DFT-PBEsol gives alpha-Fe a density of states within about 0.2 eV of the Fermi energy of 0.968 states/eV per atom, an avg. Fermi velocity v$_F$ of 3.982 10⁵ m/s, a degree of spin polarisation around E$_F$ of 47.16 % and a maximum spin magnetic moment on a single atom of 2.206 μB. As measured, it has an ordered moment of 2.18 μB (for Fe, net of 3d and 4s parts, neutron diffraction).

DFT-PBEsol gives L10 PdZn (space group P4/mmm) (-1% uniaxial strain along [100]) a density of states within about 0.2 eV of the Fermi energy of 0.211 states/eV per atom, an avg. Fermi velocity v$_F$ of 11.04 10⁵ m/s, an energy relative to the unstrained structure of 0.798 meV/atom and a longitudinal stress in uniaxial tension (+) or compression (−) of -1.637 GPa.

DFT-PBE gives La2Co3 (space group Cmce) a density of states within about 0.2 eV of the Fermi energy of 0.954 states/eV per atom, a degree of spin polarisation around E$_F$ of -27.07 % and a maximum spin magnetic moment on a single atom of 0.914 μB. Experimentally, it has an ordered moment of 0.35 μB (powder, for Co, neutron diffraction).

DFT (LDA) predicts that W2VGe2Si4 (space group C2/m) has a density of states within about 0.2 eV of the Fermi energy of 0.323 states/eV per atom.

DFT-PBE gives Al2 Cu1 Ni1 (space group Imm2, #44) a density of states within about 0.2 eV of the Fermi energy of 0.393 states/eV per atom, an avg. Fermi velocity v$_F$ of 6.564 10⁵ m/s, an unscreened plasma energy averaged over polarisation directions of 6.406 eV and a ρ$_{0λ}$ averaged over transport directions of 9.406 10⁻¹⁶ Ω m².

DFT-PBE gives Hg1 In1 (space group R$\bar{3}$m, #166) ((0001)-plane biaxial strain: -1.5%) a density of states within about 0.2 eV of the Fermi energy of 0.442 states/eV per atom, an avg. Fermi velocity v$_F$ of 12.08 10⁵ m/s and an average in-plane stress (tensile positive) of -0.475 GPa.

DFT-PBE predicts that Ir1 Pt6 Rh1 (space group P$\bar{6}$m2, #187) ((0001)-plane biaxial strain: -2.4%) has a density of states within about 0.2 eV of the Fermi energy of 1.644 states/eV per atom.

DFT-PBE predicts that Ag1 Al1 (space group P$\bar{6}$m2, #187) ((0001)-plane biaxial strain: +1.6%) has a density of states within about 0.2 eV of the Fermi energy of 0.261 states/eV per atom, an avg. Fermi velocity v$_F$ of 9.924 10⁵ m/s, an energy relative to the unstrained structure of 4.341 meV/atom and an average in-plane stress (tensile positive) of 2.340 GPa.